First-principles data

Crystal & Symmetry & System & Theory & Remark & Net magnetic moment [μB/atom] & experiment \\
\hline
NiAs-type CrSb & P63/mmc & (10-10) surface, 10.3 Å film & DFT (LDA) & - & 1.44 & - \\
CoFeNi & I4mm & - & WC & - & 1.64 & Fe0.333Co0.333Ni0.333 (alloy, Fm-3m): saturation moment per atom 1.702 μB (5 K, SQUID magnetometry) \\
O3-type CrNaS2(11-20) & - & 7.1 Å thick & DFT-r2SCAN & - & 0.75 & - \\
CuRu3(111) & Pm-3m & 4.3 Å thick & DFT-r2SCAN & - & 0.41 & - \\
Ca2FeO3Cl & P4/nmm & sheet, 2 layers & PBE+D3(BJ) & - & 0.60 & - \\
Mo4GaSe8 & F-43m & - & DFT-PBEsol & - & 0.06 & - \\
As2BaMn2(101) & I4/mmm & 7.5 Å thick & DFT-PBE & not the ground state & 1.10 & - \\
HfN2V(11-20) & P-6m2 & 8.9 Å thick & DFT (LDA) & - & 0.16 & - \\
FeNi & R-3m & - & DFT-PBEsol & - & 1.57 & Fe0.5Ni0.5 (alloy, Fm-3m): saturation moment per atom 1.56 μB (single crystal, 300 K, disordered, volume magnetization) \\
Co2Fe4NiPd & Pmma & - & DFT-PBEsol & - & 1.80 & - \\
MnCoNi6 & P4/mmm & - & LDA (VWN) & - & 1.04 & - \\
FeGeSi(010) & Ima2 & 5.7 Å thick & DFT-PBEsol & - & 0.34 & - \\